Calculated properties

With PBEsol, we obtain for Sc3PbSe4 (Pm-3m, cubic) a polycrystalline P-wave velocity of 4.512 km/s, a v_t (polycrystal) of 2.436 km/s and a θ_D from the mean sound velocity of 288.8 K.

Calculations on ordered Ga0.5Al0.5N (R-3m, rhombohedral) ((11-20) plane strained biaxially by -1%) with PBEsol yield a polycrystalline P-wave velocity of 9.339 km/s, a v_t (polycrystal) of 5.643 km/s and a θ_D from the mean sound velocity of 902.2 K.

With PET-OMAD-S (machine-learned potential), we obtain for Ga4AsN3 (P-43m, cubic) a polycrystalline P-wave velocity of 6.121 km/s, a v_t (polycrystal) of 3.372 km/s and a θ_D from the mean sound velocity of 466.0 K.

With PBE, we obtain for LaSnPb2 (P4/mmm, tetragonal) a polycrystalline P-wave velocity of 2.903 km/s, a v_t (polycrystal) of 1.525 km/s and a θ_D from the mean sound velocity of 163.8 K.

Calculations on CoAl5 (P2/m) with PBEsol yield a polycrystalline P-wave velocity of 7.199 km/s, a v_t (polycrystal) of 4.061 km/s and a θ_D from the mean sound velocity of 553.6 K.

With PET-OMAD-S (machine-learned potential), we obtain for Heusler YCu2In a polycrystalline P-wave velocity of 4.211 km/s, a v_t (polycrystal) of 2.163 km/s and a θ_D from the mean sound velocity of 277.9 K.

With PBEsol, we obtain for ordered CsI0.75Br0.25 (Im-3m, cubic) a polycrystalline P-wave velocity of 2.277 km/s, a v_t (polycrystal) of 1.322 km/s and a θ_D from the mean sound velocity of 123.5 K.

Calculations on CsCl-type AlIr with PET-OMAD-S (machine-learned potential) yield a polycrystalline P-wave velocity of 5.271 km/s, a v_t (polycrystal) of 2.888 km/s and a θ_D from the mean sound velocity of 404.1 K.

With PET-OMAD-S (machine-learned potential), we obtain for zinc-blende ZnO a polycrystalline P-wave velocity of 5.823 km/s, a v_t (polycrystal) of 2.592 km/s and a θ_D from the mean sound velocity of 382.6 K. As measured, ZnO (P63mc) has a longitudinal speed of sound of 5.96 km/s (Voigt-Reuss-Hill average of measured elastic constants) and a transverse speed of sound of 2.73 km/s (303 K). As measured, ZnO (wurtzite, P63mc) has a Debye temperature of 416 K (extrapolated to 0 K).

Calculations on rock-salt LiBr with LDA yield a polycrystalline P-wave velocity of 4.039 km/s, a v_t (polycrystal) of 2.390 km/s and a θ_D from the mean sound velocity of 297.0 K. When it is measured, the longitudinal speed of sound is 3.62 km/s (298 K), the transverse speed of sound is 2.072 km/s (NaCl structure, polycrystal, derived from elastic constants and density, VRH average) and the Debye temperature is 249 K (NaCl structure, 298 K, from elastic constants).

With r2SCAN, we obtain for ordered Nb0.5Ta0.5Mo (Cmmm, orthorhombic) a polycrystalline P-wave velocity of 5.291 km/s, a v_t (polycrystal) of 2.490 km/s and a θ_D from the mean sound velocity of 326.7 K.

With PBEsol, we obtain for KI (Fm-3m, cubic) a polycrystalline P-wave velocity of 2.552 km/s, a v_t (polycrystal) of 1.391 km/s and a θ_D from the mean sound velocity of 132.3 K. Experimentally, it has a longitudinal speed of sound of 2.623 km/s, a transverse speed of sound of 1.375 km/s (rock salt, single crystal, 300 K, Hill average of single-crystal constants, ultrasonic pulse) and a Debye temperature of 132 K (cubic).

Calculations on α-Sn (Fd-3m) (-1% biaxial strain in the (001) plane) with PBEsol yield a polycrystalline P-wave velocity of 3.602 km/s, a v_t (polycrystal) of 1.971 km/s and a θ_D from the mean sound velocity of 201.2 K. In the lab, unstrained Sn (I41/amd) shows a transverse speed of sound of 1.7 km/s (isotropic). In the lab, unstrained Sn (gray, Fd-3m) shows a Debye temperature of 210 K (calorimetric, low-temperature limit). In the lab, unstrained Sn (phase not stated) shows a longitudinal speed of sound of 3.32 km/s (bulk (plate) velocity).

With PET-OMAD-S (machine-learned potential), we obtain for cubic Li2S a polycrystalline P-wave velocity of 6.850 km/s, a v_t (polycrystal) of 4.300 km/s and a θ_D from the mean sound velocity of 571.0 K.

Calculations on HfNiGe (F-43m) with PET-OMAD-S (machine-learned potential) yield a polycrystalline P-wave velocity of 4.796 km/s, a v_t (polycrystal) of 2.626 km/s and a θ_D from the mean sound velocity of 344.5 K.

With LDA, we obtain for zinc-blende BP a polycrystalline P-wave velocity of 11.43 km/s, a v_t (polycrystal) of 7.414 km/s and a θ_D from the mean sound velocity of 1078 K. Experimentally, it has a Debye temperature of 985 K.